Simulation summary

MnNi3Ga2 (P-3m1), +1.5% biaxial strain in the (0001) plane / HSE06 (remark: doubtful) / volume: 12.7 Å³ per atom
NaSnAs (P3m1) / PBEsol (remark: doubtful) / mean electronic relative permittivity: 13.07 / long-wavelength refractive index (mean over directions): 3.616
Ti4InN2S (P-6m2) / SevenNet-l3i5 (machine-learned potential) / bulk modulus: 167 GPa
Li4BaN2 (I41/amd) / PBEsol / bulk modulus: 53 GPa
Au2ZrAl (P4/mmm) / PBEsol / resistivity at 300 K: 18.4 μΩ cm
Ag7Pt (Fm-3m) / PBEsol / volume: 16.3 Å³ per atom
Sc2HfO4 (Cmmm) / r²SCAN / lowest optical phonon at the zone centre (negative if imaginary): 121.1 cm⁻¹
Li3AgBr3I (Cm) / optB88-vdW / volume: 28.0 Å³ per atom
Zr2CoIr3In2 (C222) / PBEsol (remark: without LO-TO splitting) / highest zone-center phonon frequency: 252 cm⁻¹
VNi5 (C2/m), +0.5% uniaxial strain along [001] / HSE06 / volume: 10.7 Å³ per atom
RuCoGa2 (P4/mmm), on the lattice of RuPtGa2 / PBEsol / density of states within about 0.2 eV of the Fermi level: 0.673 states/eV per atom / mean Fermi velocity: 3.555 10⁵ m/s / spin polarisation near the Fermi level: -39.66 % / largest spin moment on one atom: 0.415 μB / Drude plasma energy (mean over directions): 4.905 eV / Drude plasma energy (in the basal plane): 4.956 eV
Cd2Br3Cl3 (C2) / PBEsol / lowest optical phonon at the zone centre (negative if imaginary): 23.50 cm⁻¹ / mean electronic relative permittivity: 3.186 / long-wavelength refractive index (mean over directions): 1.785
NiZnAs (F-43m) / r²SCAN / density of states within about 0.4 eV of the Fermi level: 0.409 states/eV per atom
NiPtF6 (R-3), -0.75% biaxial strain in the (10-10) plane / SevenNet-0 (machine-learned potential) (remark: without LO-TO splitting) / highest zone-center phonon frequency: 581 cm⁻¹
Ti3Cu2 (I4/mmm), at 4 GPa / PBEsol (remark: without LO-TO splitting) / highest zone-center phonon frequency: 313 cm⁻¹
Zr3CN2 (Cm) / r²SCAN / volume: 12.7 Å³ per atom
Na2WO4 (I-42m) / AM05 / mean electronic relative permittivity: 2.266 / long-wavelength refractive index (mean over directions): 1.505 / birefringence (extraordinary less ordinary index): 0.022 [measured: Na2WO4 (Fd-3m): refractive index 1.679 (powder, at 589 nm, grain immersion)]
VWMo2Si8 (P4/mmm) / HSE06 / lowest optical phonon at the zone centre (negative if imaginary): 115.5 cm⁻¹
Cd4SnSe2Te3 (R3m) / r²SCAN / density of states within about 0.2 eV of the Fermi level: 0.133 states/eV per atom
SrCaCl2 (R-3m) / PET-MAD-S 1.6 (machine-learned potential) (remark: doubtful: it relaxed to a cell whose proportions differ from the given one's by over 8%) / bulk modulus: 25 GPa
SnO2 (I-42d) / r2SCAN0 / calculated smallest direct gap: 5.211 eV [measured: SnO2 (P42/mnm): band gap 3.6 eV (300 K, optical)]
AlHBr (C2/m), on the lattice of InHBr / DD-r2SCANH / calculated band gap: 2.90 eV
TaSnS3Te (P3m1) / LDA / density of states within about 0.2 eV of the Fermi level: 0.554 states/eV per atom
GeGa2O4 (Ama2), -2% biaxial strain in the (010) plane / r²SCAN / lattice constant a: 8.119 Å / lattice constant b: 9.945 Å / lattice constant c: 4.976 Å / density: 4.564 g/cm³ / mean distance to the nearest neighbour: 1.829 Å / shortest distance from Ga to its first shell of neighbours: 1.783 Å